Calculated properties

ZnSnO3 (space group C2/m), -1.5% uniaxial strain along [001] by DFT-LDA => lattice constant a 12.79 Å, lattice constant b 3.219 Å, lattice constant c 5.894 Å, density 6.525 g/cm³, mean distance to the nearest neighbour 1.938 Å, shortest distance from Zn to its first shell of neighbours 1.894 Å
BaSrHfTiO6 (space group Cm), -2% uniaxial strain along [001] by PET-MAD-S 1.6 (machine-learned potential) => volume 13.1 Å³/atom
BaPt2S3 (space group #92), biaxially strained by +0.8% in the (001) plane by DFT (PBE) => lattice constant a 6.922 Å, lattice constant c 12.32 Å, density 7.019 g/cm³, mean distance to the nearest neighbour 2.473 Å, shortest distance from Pt to its first shell of neighbours 2.315 Å, longest distance from Pt to its first shell of neighbours 2.357 Å; vs lab value: unstrained BaPt2S3 (P41212): a = 6.765, c = 12.349 Å (diffraction)
alpha-tin (space group #227) by PW91 (remark: doubtful) => density of states within about 0.2 eV of the Fermi level 0.084 states/eV per atom
L12 MnPt3, pressure: 12 GPa by DFT (PBEsol) => density of states within about 0.2 eV of the Fermi level 0.798 states/eV per atom, mean Fermi velocity 4.126 10⁵ m/s, spin polarisation near the Fermi level 33.74 %, largest spin moment on one atom 3.606 μB, Drude plasma energy (mean over directions) 6.360 eV, resistivity times mean free path, ρλ (mean over directions) 7.338 10⁻¹⁶ Ω m²; vs lab value: MnPt3 (Pm-3m) at ambient pressure: ordered moment = 3.6 μB (for Mn)
Mn3PtCo2Sb3 (space group #156) by DFT (PBEsol) => density of states within about 0.2 eV of the Fermi level 0.436 states/eV per atom, spin polarisation near the Fermi level 81.95 %, largest spin moment on one atom 3.441 μB
ZnSn2PbO4 (space group I4mm) by DFT (PBEsol) => hole mass (harmonic mean over directions) 0.909 m_e
ScY2Al3N6 (space group P3m1) by DFT (PBEsol) => formation energy -1.38 eV/atom
Nb3ZrCN3 (space group Pm), -1.2% biaxial strain in the (001) plane by DFT (PBE) => density of states within about 0.2 eV of the Fermi level 0.348 states/eV per atom
Hf5NbCN5 (space group #156), pressure: 8 GPa by DFT (PBE) => change in volume -2.787 %
Cr2CoGa (space group #225), pressure: 4.5 GPa by RPBE => net magnetic moment 1.46 μB/atom
Sr2TiSnO6 (space group #123), pressure: 8 GPa by vdW-DF-C09 => volume 12.3 Å³/atom
rhodplumsite (Rh3Pb2S2) by r2SCAN meta-GGA => density of states within about 0.2 eV of the Fermi level 0.512 states/eV per atom
Sn2SeCTe5 (space group #156) by rVV10 (remark: doubtful: the result may have an error that comes from the set-up or the analysis) => mean distance from the Sn site to its first shell of neighbours 3.172 Å
TaNbP2 (space group #5) by PET-OMat-S (machine-learned potential) => bulk modulus 197 GPa
CaZn2 (space group P6/mmm), +1% biaxial strain in the (0001) plane by DFT (PBE) (remark: doubtful) => energy relative to the unstrained cell 0.644 meV/atom
Fe2Cu9Bi2Sb (space group #38) by DFT (PBE) => formation energy 0.21 eV/atom
MgZrBi2 (space group #166), [0001] axis strained uniaxially by +0.5% by DFT (PBEsol) => density of states within about 0.2 eV of the Fermi level 0.446 states/eV per atom, mean Fermi velocity 4.862 10⁵ m/s, energy relative to the unstrained cell 0.154 meV/atom, uniaxial stress, positive in tension 0.214 GPa
rock salt barium sulfide, [110] axis strained uniaxially by -1% by DFT (PBEsol) => volume 31.9 Å³/atom; vs lab value: unstrained BaS (Fm-3m): volume = 32.58 Å³/atom (diffraction)
Rb3FeV2O8 (space group #164) by r2SCAN meta-GGA => largest spin moment on one atom 4.150 μB
TiMoTe2Se2 (space group #187) by PBE+D3(BJ) => density 6.889 g/cm³, mean distance to the nearest neighbour 2.639 Å, lattice constant a 3.480 Å, lattice constant c 12.80 Å, mean distance from the Te site to its 3 nearest neighbours 2.712 Å
Mo3Sb2 (space group #166), pressure: 6 GPa by r2SCAN meta-GGA => volume 18.8 Å³/atom
BaSrTi2O6 (space group Fm-3m), -4.5% biaxial strain in the (001) plane, other dimensions held by DFT (PBE) => mean distance to the nearest neighbour 2.078 Å, shortest distance from Sr to its first shell of neighbours 2.691 Å, longest distance from Sr to its first shell of neighbours 2.755 Å
PdSn4 (space group #68), -2.25% (100) biaxial strain, out-of-plane dimension fixed by DFT (PBE) => energy relative to the unstrained cell 10.80 meV/atom, mean in-plane stress, positive in tension -3.282 GPa
Y2InGa3N6 (space group #157), biaxially strained by -2% in the (0001) plane by DFT (PBEsol) => strain normal to the (0001) plane 1.714 %
BAlSb2 (space group #160), +1% (0001) biaxial strain, out-of-plane dimension fixed by r2SCAN meta-GGA => calculated band gap 0.00 eV
PtCu3Al8 (space group C222), -1.5% biaxial strain in the (001) plane by DFT (PBEsol) => volume 14.6 Å³/atom
rock salt gallium phosphide (space group #225) by GFN1-xTB (tight binding) => volume 18.6 Å³/atom; vs lab value: GaP (F-43m): volume = 20.24 Å³/atom (diffraction)
Y6ScAlN8 (space group #12) by mBJ => calculated smallest direct gap 1.410 eV
FePtB2 (space group I-4m2) by DFT-LDA => density of states within about 0.2 eV of the Fermi level 0.646 states/eV per atom, spin polarisation near the Fermi level -70.15 %, largest spin moment on one atom 0.682 μB
Ni2AgSn (space group #216) by WC => density of states within about 0.2 eV of the Fermi level 0.608 states/eV per atom, mean Fermi velocity 5.775 10⁵ m/s
C54-titanium disilicide by r2SCAN meta-GGA => volume 14.0 Å³/atom; vs lab value: volume = 14.14 Å³/atom (diffraction)